First-principles data

When orthorhombic Ni₆PtMn [No. 25] is calculated with PET-OMat-S (machine-learned potential), the cell volume per atom is 11.7 Å³ per atom.
When hexagonal Fe₃Mn [No. 187] is calculated with r²SCAN, the cell volume per atom is 10.0 Å³ per atom.
We ran MEAM (force field) on trigonal Ni₉Fe₂Mn [No. 164] and found that its cell volume per atom is 11.3 Å³ per atom.
We ran PBE on trigonal Ti₃Zr₂HfN₆ [No. 156] and found that its cell volume per atom is 10.8 Å³ per atom.
We ran MACE-MPA-0 (machine-learned potential) on cubic NbZrPb₂O₆ [No. 225] and found that its cell volume per atom is 14.3 Å³ per atom.
When Sn2HfTiO6 [P4/mmm] is calculated with PBEsol, the cell volume per atom is 12.9 Å³ per atom.
Experiment gives SnO2 (P42/mnm) a volume of 11.97 Å³/atom (diffraction). When triclinic SnO₂ [No. 1] is calculated with PBEsol, the cell volume per atom is 26.9 Å³ per atom.
When tetragonal PbPt₂YP [No. 129] is calculated with PET-MAD-S 1.6 (machine-learned potential), the cell volume per atom is 20.5 Å³ per atom.
Experiment gives unstrained SrSnO3 (Pnma) a volume of 13.13 Å³/atom (diffraction). We ran PBEsol on tetragonal SrSnO3 [I4/mcm] (-1.5% biaxial strain in the (100) plane) and found that its cell volume per atom is 13.0 Å³ per atom.
In the lab, unstrained SiC (R3m) shows a volume of 10.33 Å³/atom (diffraction). We ran PBEsol on 4H-SiC ((101̄0) in-plane biaxial strain of +1%) and found that its cell volume per atom is 10.5 Å³ per atom.
When cubic Pd₂AuGe [No. 225] is calculated with PET-OMat-S (machine-learned potential), the cell volume per atom is 16.3 Å³ per atom.
We ran PBE on rhombohedral Hg₂SeTe [No. 160] and found that its cell volume per atom is 34.0 Å³ per atom.
When rhombohedral Ti₂Hf₂C₃N [No. 160] (under uniaxial strain of -0.8% in the [11̄00] direction) is calculated with PBE, the cell volume per atom is 11.2 Å³ per atom.
In the lab, GaP (F-43m) shows a volume of 20.24 Å³/atom (diffraction). We ran PBEsol on cubic GaP [No. 205] and found that its cell volume per atom is 18.4 Å³ per atom.
When orthorhombic NiCoGeSi [No. 31] is calculated with SevenNet-0 (machine-learned potential), the cell volume per atom is 12.6 Å³ per atom.
When MoCoCu2 [Amm2] (+1% uniaxial strain along [100]) is calculated with PBE, the cell volume per atom is 12.7 Å³ per atom.